- Ca2BN5 (#166): DFT-HSE06 calculated smallest direct gap 3.94 eV
- CrBr3 (#221): r²SCAN+U calculated VBM–CBM gap 0.0 eV; vs expt.: CrBr3 (R-3): optical gap = 1.68 eV (4.2 K, optical absorption)
- Sc4Ni4Si7 (I4/mmm): DFT-r2SCAN cell volume per atom 14 Å³ per atom
- Cs4S (#221): DFT-PBE magnetic moment 0.0 μB per atom
- PtNiCa2 (#225): DFT-r2SCAN calculated VBM–CBM gap 0.0 eV
- ZnLuSi (#194): DFT-r2SCAN calculated density 8.13 g cm⁻³, energy relative to the most stable decomposition products -40 meV/atom, atomization energy per atom 4.12 eV atom⁻¹, D(E_F) 0.24 per eV per atom
- EuPt4Ag (F-43m): DFT-r2SCAN ΔE_f -0.6 eV atom⁻¹
- CrFeO3 (#62): DFT-r2SCAN maximum local moment m_max 3.53 μ_B, saturation magnetisation μ_0M_s 0.00 T, energy of the lowest non-ferromagnetic order relative to the ferromagnetic state -227 meV per magnetic atom
- BiYS3 (#62): DFT-HSE06 calculated VBM–CBM gap 2.3 eV
- InLuLi (#194): DFT-r2SCAN ΔE_f -0.4 eV atom⁻¹
- CuLi5S3 (#6): DFT-r2SCAN calculated density 2.38 g cm⁻³, energy relative to the most stable decomposition products 94 meV/atom, atomization energy per atom 3.50 eV atom⁻¹
- SnMn2KO6 (#40): r²SCAN+rVV10 shear modulus μ 32 GPa, tensile modulus 81 GPa
- TmScF6 (P-6): DFT-HSE06 (remark: 4f levels left out) calculated VBM–CBM gap 8.9 eV
- ZnNa2H4 (#31): DFT-r2SCAN calculated density 1.91 g cm⁻³, energy relative to the most stable decomposition products 16 meV/atom, atomization energy per atom 2.07 eV atom⁻¹
- Al10Fe3 (#194), non-spin-polarized: DFT-r2SCAN ΔE_f -0.2 eV atom⁻¹
- B2 NiTi (#221): DFT-r2SCAN ΔE_f -0.3 eV atom⁻¹; vs expt.: formation enthalpy = -67 kJ/mol (B2)
- Co2O2(SO4)·3H2O (#2): r²SCAN+rVV10 calculated density 3.15 g cm⁻³, atomization energy per atom 4.13 eV atom⁻¹
- NaCuFe2Te4 (Cm): DFT-r2SCAN calculated density 4.88 g cm⁻³, energy relative to the most stable decomposition products 59 meV/atom, atomization energy per atom 3.20 eV atom⁻¹
- ReZrB (#51): DFT-r2SCAN cell volume per atom 14 Å³ per atom
- B2AsP (Pna21): DFT-r2SCAN cell volume per atom 13 Å³ per atom
- LiSbO3 (#161): DFT-r2SCAN cell volume per atom 10 Å³ per atom; vs expt.: LiSbO3 (Pnna): volume = 10.78 Å³/atom (diffraction)
- FeMgCsSe2S (#63): r²SCAN+rVV10 maximum local moment m_max 3.50 μ_B, saturation magnetisation μ_0M_s 0.00 T, energy of the lowest non-ferromagnetic order relative to the ferromagnetic state -225 meV per magnetic atom
- NaLu2TaO6 (R3): G0W0 with spin-orbit coupling calculated VBM–CBM gap 6.8 eV
- YbTlI3 (#148): DFT-r2SCAN cell volume per atom 48 Å³ per atom